Calculated properties

Calculations on cubic Fe₃W (Pm-3m) with MACE-MPA-0 (machine-learned potential) yield a cell volume per atom of 11.6 Å³ per atom.
With hybrid DFT (HSE06), we obtain for tetragonal ZnY₂BaSe₅ (I4/mcm) a formation energy of -1.84 eV atom⁻¹.
Calculations on rhombohedral SnZnCuBa (R3m) with DFT (PBEsol) (remark: without LO-TO splitting) yield a maximum zone-center phonon frequency (no LO-TO splitting) of 192 1/cm.
Calculations on orthorhombic chromium ditelluride (Cmcm) with hybrid DFT (HSE06) yield a largest single-site spin moment (m_max) of 3.285 Bohr magnetons.
With DFT (r2SCAN), we obtain for orthorhombic SnSi₄C (Imm2) a maximum first-shell Sn–neighbour separation r_max of 2.261 Å.
Calculations on triclinic Pd₂RbCs₃Te₃Se (P1) with DFT (r2SCAN) yield a n_avg (long-wavelength limit, mean over directions) of 2.521.
Calculations on rhombohedral H₄GeNCl₃ (R3) (under 0.5 GPa pressure) with MACE-MPA-0+D3(BJ) (machine-learned potential) yield a cell volume per atom of 17.4 Å³ per atom.
Calculations on rhombohedral PbCdBr₆ (R-3) with BEEF-vdW yield a wavenumber of the lowest-lying optical phonon at the Brillouin zone centre (negative if imaginary) of 27.33 1/cm.
With r2SCANh, we obtain for tetragonal HfSr₂S₄ (I4/mmm) a computed minimum direct energy gap of 1.783 eV and a median optical excitation energy of 6.035 eV.
With PET-OMAD-S (machine-learned potential), we obtain for Cs3Li2Cl5 (Imm2) a formation energy of -1.95 eV atom⁻¹.
With SevenNet-l3i5 (machine-learned potential), we obtain for rhombohedral Al₃RhMg₂ (R-3m) (remark: without LO-TO splitting) a maximum zone-center phonon frequency (no LO-TO splitting) of 437 1/cm.
Calculations on hexagonal InPdBa (P-6m2) with hybrid DFT (HSE06) yield a formation energy of -0.63 eV atom⁻¹.
Calculations on PdCd (Pnma) with SevenNet-0 (machine-learned potential) yield a wavenumber of the lowest-lying optical phonon at the Brillouin zone centre (negative if imaginary) of 53.60 1/cm.
With hybrid DFT (HSE06), we obtain for tetragonal Au₂Ca₂SeTeF₂ (P4mm) a computed minimum direct energy gap of 1.118 eV and a hole eff. mass (directional harmonic avg.) of 0.746 m_0.
Calculations on rhombohedral AlGa₃O₆ (R-3) with PBE0 yield a computed energy band gap of 5.57 eV. Experimentally, Al0.5Ga1.5O3 (alloy, monoclinic beta, C2/m) has a band gap of 5.15 eV (film, XPS energy loss onset).
With hybrid DFT (HSE06), we obtain for cubic Hf₃MgC₄ (Pm-3m) a D(E) averaged from about 0.2 eV below to about 0.2 eV above E_F of 0.442 states/eV per atom.